GeSn2N4 (space group P21/m), -1.5% uniaxial strain along [001]; DFT (r2SCAN); strain-induced change in total energy 1.477 meV per atom; uniaxial tensile stress (negative in compression) -1.800 GPa
L12 PtCu3; DFT-PBE; cell volume per atom 13 Å3/atom
Sr2ZrTiO6 (space group P4mm); MACE-MPA-0 (machine-learned potential); energy relative to the P4/mmm phase -1.64 meV per atom
Y3InGa2N6 (space group P3m1); DFT-PBEsol; theoretical density 5.479 g cm⁻³; ⟨dNN⟩ 2.085 angstrom; a-axis length 3.544 angstrom; unit-cell edge length c 16.86 angstrom; average distance from the Y site to its 4 nearest neighbors 2.210 angstrom
PbSi4C3Ge2 (space group R3m); rev-vdW-DF2; a-axis length 3.171 angstrom; unit-cell edge length c 52.78 angstrom; theoretical density 5.428 g cm⁻³; ⟨dNN⟩ 2.107 angstrom
KB3C5 (space group Amm2); DFT-PBEsol; cell volume per atom 14 Å3/atom
CsCl-type PdIn, uniaxial strain ∥ [001]: -1.5%, transverse dimensions constant; DFT-PBEsol; min. optical phonon freq. at Γ (imag. as negative) 150.0 cm⁻¹
WMoN2 (space group P6_3/mmc); DFT-PBEsol (remark: without LO-TO splitting); top zone-centre optical mode 587 cm⁻¹
Pt2AgCu5 (space group Cmmm), +1.5% biaxial strain in the (010) plane; SevenNet-l3i5 (machine-learned potential); strain-induced change in total energy 2.927 meV per atom; ⟨σ∥⟩ (tension positive) 2.197 GPa
wurtzite indium(III) arsenide, (0001) biaxial strain, ε = -2%; PET-OMat-S+D3(BJ) (machine-learned potential) (remark: without LO-TO splitting); top zone-centre optical mode 217 cm⁻¹ [observed: InAs (P63mc): highest zone-centre phonon = 217.2 cm⁻¹ (nanostructure, 78 K, Raman scattering)]
rutile HfO2 (space group P42/mnm), at 6 GPa; DFT-PBE; calculated Eg^dir 3.982 eV [observed: HfO2 (monoclinic, P21/c) at ambient pressure: smallest direct gap = 5.61 eV (powder, 300 K, diffuse reflectance)]
TiSe2, sheet, +1% biaxial strain in its plane; PET-OMat-S (machine-learned potential); strain-induced change in total energy 1.516 meV per atom; average in-plane stress (tensile positive) 0.671 N/m